DFT results

MACE-MPA-0 (machine-learned potential) gives Ti2WHf2C5 [R3m, no. 160] (under uniaxial strain of +2.25% in the [1-100] direction) a volume of 11.3 Å³ per atom.
r²SCAN gives Mn3Sr2F10 [C2/m, no. 12] a highest spin moment of any atom of 4.610 Bohr magnetons.
GGA-PBEsol gives rock-salt AgCl [Fm-3m] (+1.5% uniaxial strain along [110]) (remark: without LO-TO splitting) a highest phonon wavenumber at q = 0 (without LO–TO splitting) of 121 1/cm. Measurements on unstrained AgCl (Fm-3m) find a highest zone-centre phonon of 105 cm⁻¹ (290 K, far-infrared reflection).
GGA-PBEsol predicts that cubic HfSrO3 [Pm-3m, no. 221] (at 8 GPa) (remark: doubtful) has a directionally averaged hole effective mass (harmonic mean) of 1.208 m_e.
HSE gives GaBiN2 [P3m1, no. 156] a computed bandgap of 0.00 eV.
PW91 gives Ta2TiCo9 [P-3m1] a N(E) within ~0.4 eV of E_F of 1.211 states/eV per atom.
Stillinger-Weber (force field) predicts that wurtzite CdSe [P63mc] (+1% uniaxial strain along [0001]) has a frequency of the lowest Γ-point optical mode (negative values denote imaginary frequencies) of 73.50 1/cm.
GGA-PBE predicts that Ga3N2P [P3m1, no. 156] (biaxially strained by -2% in the (0001) plane) has a volume of 14.4 Å³ per atom.